{"formula": "NdFeNi4", "sg": "P-6m2, no. 187", "case": "pressure: 4 GPa", "xc": "GGA-PBEsol", "remark": "doubtful", "electronic DOS in a window of about ±0.2 eV centered on the Fermi energy [states/eV per atom]": 3.114, "spin polarization P close to the Fermi level [%]": 50.65}
{"formula": "ordered PbS0.25Se0.75", "sg": "Pmmm, no. 47", "xc": "r²SCAN", "remark": "doubtful", "directionally averaged hole effective mass (harmonic mean) [m_0]": 0.131}
{"formula": "AgSn2AsBr2", "sg": "P-6m2, no. 187", "xc": "SevenNet-l3i5 (machine-learned potential)", "remark": "without LO-TO splitting", "maximum zone-center phonon frequency (no LO-TO splitting) [cm-1]": 144}
{"formula": "cubic strontium titanate", "sg": "Pm-3m, no. 221", "case": "-1% uniaxial deformation along [001]", "xc": "DFT-LDA", "remark": "doubtful", "directionally averaged hole effective mass (harmonic mean) [m_0]": 1.150}
{"formula": "Li2TaNbO6", "sg": "C2/c", "xc": "MACE-MPA-0 (machine-learned potential)", "atomic volume [Å³ per atom]": 12.6}
{"formula": "strontium carbide (SrC2)", "sg": "C2/c, no. 15", "case": "at the lattice parameters of CaC2", "xc": "RPBE", "lowest optical phonon frequency at Γ (imaginary shown as negative) [cm-1]": 81.49}
{"formula": "Al2NP", "sg": "P3m1, no. 156", "xc": "PET-MAD-S 1.6 (machine-learned potential)", "remark": "without LO-TO splitting", "maximum zone-center phonon frequency (no LO-TO splitting) [cm-1]": 670}
{"formula": "aluminum chloride (AlCl3)", "sg": "R-3c, no. 167", "xc": "AM05", "incompressibility [GPa]": 36}
{"formula": "MnCo2Pt", "sg": "Pmm2, no. 25", "xc": "GGA-PBEsol", "electronic DOS in a window of about ±0.2 eV centered on the Fermi energy [states/eV per atom]": 1.419, "average vF [10⁵ m/s]": 1.967, "spin polarization P close to the Fermi level [%]": -8.89, "maximum local spin moment [Bohr magnetons]": 2.962}
{"formula": "In5PAs4", "sg": "I-4", "case": "-2% biaxial strain in the (001) plane", "xc": "r²SCAN0", "calculated Eg^dir [eV]": 1.467}
{"formula": "GaAs", "case": "sheet", "xc": "DFT-LDA", "IP [eV]": 5.40}
{"formula": "Sr2TiMnO6", "sg": "Fm-3m, no. 225", "xc": "r²SCAN", "maximum local spin moment [Bohr magnetons]": 2.770}
{"formula": "SnGeSi4", "sg": "P3m1, no. 156", "xc": "r²SCAN", "remark": "without LO-TO splitting", "maximum zone-center phonon frequency (no LO-TO splitting) [cm-1]": 480}
{"formula": "Cs4SnS4", "sg": "P-43m", "case": "+1.5% uniaxial strain along [110]", "xc": "GGA-PBE", "crystal density [g/cm3]": 3.558, "mean distance to the closest neighbouring atom [Å]": 2.930, "shortest center-to-vertex distance in the S coordination polyhedron [Å]": 2.438, "first-shell S bond distance (max.) [Å]": 2.439, "average strain perpendicular to the loading direction [%]": -0.452}
{"formula": "chalcopyrite AgGaSe2", "sg": "I-42d", "case": "+4.5% biaxial strain in the (001) plane", "xc": "HSE06@PBE", "calculated Eg^dir [eV]": 1.165, "lab value": "unstrained AgGaSe2 (I-42d): band gap = 1.83 eV"}
{"formula": "SnZr2O6", "sg": "C2", "xc": "DFT-LDA", "remark": "doubtful: it includes the strain energy of another functional's geometry", "ΔHf [eV per atom]": -2.77}
{"formula": "sphalerite-type cadmium telluride", "xc": "DFT-LDA", "incompressibility [GPa]": 52, "lab value": "bulk modulus = 42 GPa (zincblende)"}
{"formula": "ordered Ge0.5Si0.5O2", "sg": "I-4, no. 82", "xc": "GGA-PBEsol", "remark": "doubtful", "directionally averaged hole effective mass (harmonic mean) [m_0]": 5.464}
{"formula": "TaVN2", "sg": "P-6m2, no. 187", "xc": "PET-OMAD-S (machine-learned potential)", "elastic modulus C44 [GPa]": 197.4, "Poisson's ratio (Voigt–Reuss–Hill average)": 0.219, "longitudinal wave velocity of the polycrystalline aggregate [km s⁻¹]": 7.293, "polycrystalline shear wave velocity [km s⁻¹]": 4.375, "elastic-constant Debye temperature TD [K]": 678.3}
{"formula": "wurtzite aluminum antimonide", "xc": "LAK", "atomic volume [Å³ per atom]": 30.8, "lab value": "AlSb (F-43m): volume = 28.86 Å³/atom (diffraction)"}
{"formula": "ordered Mg0.75Cd0.25O", "sg": "Pm-3m, no. 221", "xc": "GGA-PBEsol", "remark": "doubtful", "directionally averaged hole effective mass (harmonic mean) [m_0]": 0.722}
{"formula": "C49-titanium disilicide", "case": "+1% (010) biaxial strain", "xc": "PET-MAD-S 1.6 (machine-learned potential)", "strain energy [meV per atom]": 2.844, "average in-plane normal stress (+ tensile, − compressive) [GPa]": 3.247}
{"formula": "AgInOSe", "sg": "I212121, no. 24", "xc": "MACE-MPA-0 (machine-learned potential)", "ΔHf [eV per atom]": -0.66}
{"formula": "InAl3O6", "sg": "R32", "case": "+1% biaxial strain in the (0001) plane", "xc": "GGA-PBEsol", "lattice strain perpendicular to the (0001) planes [%]": -0.612}